{"formula": "FeCo7", "sg": "P-6m2, no. 187", "xc": "DFT (r2SCAN)", "volume [Å³/atom]": 11}
{"formula": "Ca2Th2N3", "sg": "R-3m, no. 166", "xc": "optB86b-vdW", "volume [Å³/atom]": 20}
{"formula": "Ca2SnC6O6N6", "sg": "R-3", "xc": "r2SCANh", "volume [Å³/atom]": 11}
{"formula": "CsBrO3 (cesium bromate)", "sg": "R3m, no. 160", "xc": "DFT (r2SCAN)", "volume [Å³/atom]": 20}
{"formula": "GaCr12N6", "sg": "R-3, no. 148", "case": "without spin polarization", "xc": "DFT (r2SCAN)", "volume [Å³/atom]": 10}
{"formula": "Y2RuB6", "sg": "Pbam, no. 55", "xc": "DFT (r2SCAN)", "volume [Å³/atom]": 11}
{"formula": "CoRh5V6O24", "sg": "P1", "xc": "r2SCAN+U", "volume [Å³/atom]": 10}
{"formula": "LiAlSi7As2", "sg": "P6_3mc, no. 186", "xc": "DFT (r2SCAN)", "volume [Å³/atom]": 21}
{"formula": "NiV2O6 (nickel metavanadate)", "sg": "P2_1/c, no. 14", "xc": "r2SCANh", "volume [Å³/atom]": 10, "experimental value": "NiV2O6 (P-1): volume 10.88 Å³/atom (diffraction)"}
{"formula": "YCoC", "sg": "Pmmm, no. 47", "xc": "DFT (r2SCAN)", "volume [Å³/atom]": 15}
{"formula": "Cu4Cd2Zn", "sg": "R-3, no. 148", "xc": "DFT (r2SCAN)", "volume [Å³/atom]": 14}
{"formula": "Rb2CuNbTe4", "sg": "Fddd, no. 70", "xc": "r2SCAN+rVV10", "volume [Å³/atom]": 36}
{"formula": "CaNbO2F", "sg": "Ama2, no. 40", "xc": "DFT (r2SCAN)", "volume [Å³/atom]": 13}
{"formula": "ZrCoSn", "sg": "P-62m, no. 189", "xc": "DFT (r2SCAN)", "volume [Å³/atom]": 18, "experimental value": "volume 17.48 Å³/atom (diffraction)"}
{"formula": "thiospinel manganese thiochromite", "xc": "DFT (r2SCAN)", "volume [Å³/atom]": 18, "experimental value": "volume 18.45 Å³/atom (diffraction)"}
{"formula": "LiMg2SbP", "sg": "P3m1, no. 156", "xc": "rev-vdW-DF2", "volume [Å³/atom]": 23}